First-principles data

Compound	Symmetry	System	Theory	Remark	EA [eV]	expt.
SnSiO4(010) surface	Cmmm	d_slab = 16.3 Å	HSE06@PBE	-	5.43	-
4H-Ge(0001) surface	-	6.7 Å film with H-terminated surfaces	DFT-r2SCAN	-	3.68	-
RbAlO2(010) surface	Pna2_1	d_slab = 11.9 Å	DFT-PBE	-	1.71	-
AgAlSSe(010) surface	Cc	d_slab = 8.3 Å	PBE+D3(BJ)	-	3.97	-
Sn2SeS3	P-3m1	two-dimensional structure, thickness 1 layer	r2SCAN+D3(BJ)	-	5.20	-
zinc-blende BP(110) surface	-	d_slab = 6.4 Å	revPBE	-	4.93	-
InAl2Sb3(100) surface	I-4m2	d_slab = 11.1 Å	DFT-r2SCAN	-	4.13	-
InGaNAs(11-20) surface	P3m1	d_slab = 3.7 Å	DFT-PBE	-	3.81	-
Rb2LiFeF6	P-3m1	(11-20) surface, 9.1 Å film	DFT-PBE	-	4.89	-
ZnTe	F-43m	(110) surface, 10.9 Å film	rSCAN	-	3.47	ZnTe (F-43m): electron affinity 3.53 eV
TlSbPBr(11-20) surface	R3m	d_slab = 6.0 Å	DFT (LDA)	-	4.24	-
InGaSe2	P6_3mc	two-dimensional structure, N = 3 layers	DFT (LDA)	doubtful	4.42	-
In4AlP2As3(11-20) surface	R3m	d_slab = 8.5 Å	DFT-PBE	-	4.00	-
Ga2SeS	P-3m1	two-dimensional structure, N = 4 layers	PBEsol+D3(BJ)	-	4.14	-
SrBiO2Br(100) surface	Cmcm	d_slab = 11.7 Å	DFT-PBE	-	4.45	-
anticotunnite Na2S(001) surface	-	d_slab = 16.6 Å	DFT-PBEsol	-	2.01	-
GaBN2	P3m1	(11-20) surface, 8.6 Å film	vdW-DF-cx	-	3.02	-
WSeTe	P-3m1	two-dimensional structure, N = 2 layers	HSE06@PBE	-	3.02	-
BaClBr(100) surface	P4/nmm	d_slab = 9.9 Å	SCAN	-	1.73	-
In2NAs(11-20) surface	P3m1	d_slab = 5.8 Å	PBE+D4	-	4.55	-
B1 YN(110) surface	-	d_slab = 6.9 Å	DFT-PBEsol	-	1.91	-
YSc2N3	Cmcm	(001) surface, 7.0 Å film	DFT-PBE	-	2.83	-
PbSnSSe(11-20) surface	R3m	d_slab = 6.3 Å	DFT-HSE06	-	3.81	-
Na3Bi	-	(10-10) film, about 9 Å thick, with Li for the outermost Na	DFT (LDA)	-	3.13	-
Ge2BiSbTe5(010) surface	Cm	d_slab = 12.1 Å	DFT-r2SCAN	-	3.98	-
InSbSeTe2	R3m	two-dimensional structure, thickness 1 layer	PBEsol+D3(BJ)	doubtful	5.16	-
Sc3InAlN5(010) surface	Imm2	d_slab = 6.7 Å	revTPSS	-	2.92	-
Hf3S5Se	R3	two-dimensional structure, thickness 1 layer	DFT-PBEsol	-	5.12	-
β-Mn2V2O7	C2/m	(110) surface, 15.3 Å film	PBE+U	-	4.49	Mn2V2O7 (phase not stated): electron affinity 3.9 eV (film, n-type, undoped, UPS and optical gap)
Mg3ZnO4	P4/mmm	(110) surface, 6.3 Å film	DFT-PBEsol	-	2.46	-
MgZnO2(100) surface	Pmn2_1	d_slab = 8.2 Å	HSE06@PBE	-	3.29	-
HfZrO4(010) surface	Pc	d_slab = 10.6 Å	DFT-PBE	-	3.05	-